DFT results

SnGePb14 in P-4m2 was studied in GGA-PBE, where its volume equals 42.2 Å³/atom.
RuSe2 in Pa-3 was studied in GGA-PBE, where its shear modulus (Hill average) equals 93.80 GPa, its Young's modulus (Hill average) equals 230.1 GPa, its elastic constant C11 equals 309.0 GPa, its elastic constant C12 equals 55.75 GPa and its elastic constant C44 equals 76.61 GPa.
Li2AgIn in Fm-3m was studied in GGA-PBEsol (remark: without LO-TO splitting), where its highest zone-center phonon equals 371 cm-1.
Within GGA-PBEsol, GeSi3O8 in P321 (-2% biaxial strain in the (0001) plane) (remark: doubtful) is found to have a longest distance from O to its first shell of neighbours of 1.755 Å.
Ge3C in P-3m1 was studied in DFT-LDA, where its volume equals 17.3 Å³/atom.
Mo2RuCu in P4mm (on the lattice of Ti2RuCu) was studied in DFT-LDA, where its computed band gap equals 0.00 eV.
Within optB88-vdW, NaNbO2S in P4/mmm (remark: doubtful) is found to have a hole mass (harmonic mean over directions) of 0.440 m_e.
Within PW91, InB2N2P in Cm (remark: doubtful: it includes the strain energy of another functional's geometry) is found to have a formation energy of -0.23 eV/atom.
Within GGA-PBE, CuZr in Pm-3m is found to have a density of states within about 0.2 eV of the Fermi level of 1.331 states/eV per atom and a mean Fermi velocity of 3.050 10⁵ m/s.
Within EAM (force field), Ti4CoNiCu2 in P4mm (+3.6% biaxial strain in the (110) plane, other dimensions held) is found to have an energy relative to the unstrained cell of 28.25 meV/atom and a mean in-plane stress, positive in tension of 7.807 GPa.
Ge2SiN4 in I-42d (+1.5% uniaxial strain along [100]) was studied in GGA-PBE, where its lattice constant c equals 6.626 Å, its density equals 4.945 g/cm³, its mean distance to the nearest neighbour equals 1.785 Å, its shortest distance from Ge to its first shell of neighbours equals 1.866 Å, its longest distance from Ge to its first shell of neighbours equals 1.870 Å and its mean transverse strain equals -0.525 %.
Mn3SnN in Pm-3m was studied in PET-OMat-S (machine-learned potential), where its formation energy equals -0.22 eV/atom.
GaAlAsSb in P3m1 (+1.6% uniaxial strain along [0001], other dimensions held) was studied in GGA-PBE (remark: without LO-TO splitting), where its highest zone-center phonon equals 306 cm-1.
Within GGA-PBEsol, Sc2InAlN4 in P3m1 is found to have a static dielectric constant of 12.8.
HfWTi2O8 in Pm was studied in SevenNet-0 (machine-learned potential) (remark: without LO-TO splitting), where its highest zone-center phonon equals 689 cm-1.
nickel in Fd-3m (at 4.5 GPa) was studied in GGA-PBEsol, where its density equals 9.137 g/cm³, its mean distance to the nearest neighbour equals 2.374 Å and its shortest distance from Ni to another atom equals 2.245 Å. Measurements on Ni (fcc, Fm-3m) at ambient pressure find a density of 8.8 g/cm³ (298 K).
Within PET-OMat-S (machine-learned potential), CoAl2Cu in P-6m2 is found to have a bulk modulus of 125 GPa.
MnMoN2 in P-6m2 (at 12 GPa) was studied in GGA-PBEsol, where its density of states within about 0.4 eV of the Fermi level equals 0.485 states/eV per atom and its largest spin moment on one atom equals 1.902 μB.
Within vdW-DF2, MnCoPtNi in Pmmm (+4.5% biaxial strain in the (001) plane) is found to have a volume of 14.5 Å³/atom.
BaSrHfZrO6 in F-43m was studied in GGA-PBEsol, where its lattice constant a equals 8.289 Å, its density equals 6.888 g/cm³ and its mean distance to the nearest neighbour equals 2.238 Å.
Within GGA-PBEsol, KTlCl2 in P-3m1 is found to have a density of 4.189 g/cm³, a mean distance to the nearest neighbour of 3.136 Å, a lattice constant a of 4.335 Å, a lattice constant c of 7.656 Å and a mean distance from the Cl site to its 6 nearest neighbours of 3.151 Å.
Within MACE-MPA-0 (machine-learned potential), Ag2In2SSe3 in C2 is found to have a bulk modulus of 42 GPa.
Within PET-OMat-S (machine-learned potential), Co3Pt2Cu2 in I4/mmm (remark: without LO-TO splitting) is found to have a highest zone-center phonon of 234 cm-1.
Within PET-OMat-S (machine-learned potential), rock-salt barium selenide (at 0.5 GPa) (remark: without LO-TO splitting) is found to have a highest zone-center phonon of 102 cm-1. When BaSe (Fm-3m) at ambient pressure is measured, the highest zone-centre phonon is 100 cm⁻¹ (infrared reflection TO mode).
Within GGA-PBEsol, InAlS3 in R-3 is found to have a volume of 19.4 Å³/atom.
rutile-type ZrO2 in P42/mnm was studied in PBEsol+SOC, where its computed band gap equals 3.55 eV. In experiments on ZrO2 (phase not stated), the band gap is 5.8 eV.
Within DFT-LDA, PtNi3 in R-3m (spins ferromagnetic) is found to have a density of states within about 0.4 eV of the Fermi level of 1.529 states/eV per atom, a spin polarisation near the Fermi level of -60.49 % and a largest spin moment on one atom of 0.714 μB.
Within MACE-MPA-0 (machine-learned potential), Hf3Ru3BiAs2 in P3 (+1.5% biaxial strain in the (0001) plane) is found to have a volume of 17.8 Å³/atom.
BaSrO4 in I422 was studied in GGA-PBEsol, where its lattice constant a equals 5.124 Å, its lattice constant c equals 6.789 Å, its density equals 5.382 g/cm³ and its mean distance to the nearest neighbour equals 1.893 Å.
An atomically thin sheet of tungsten dioxide was studied in GGA-PBE, where its mean in-plane Young's modulus of the sheet equals 239.9 N/m.
PtNi5Ge2Si4 in Pm (+3% biaxial strain in the (010) plane) was studied in GGA-PBEsol, where its longest distance from Si to its first shell of neighbours equals 2.791 Å and its strain normal to the (010) plane equals -4.572 %.
MgZn3S4 in P-43m (-0.5% biaxial strain in the (111) plane) was studied in HSE06@PBE, where its computed band gap equals 3.38 eV. Measurements on Zn0.75Mg0.25S (alloy, P63mc) find a band gap of 3.95 eV (film, 300 K, optical transmission).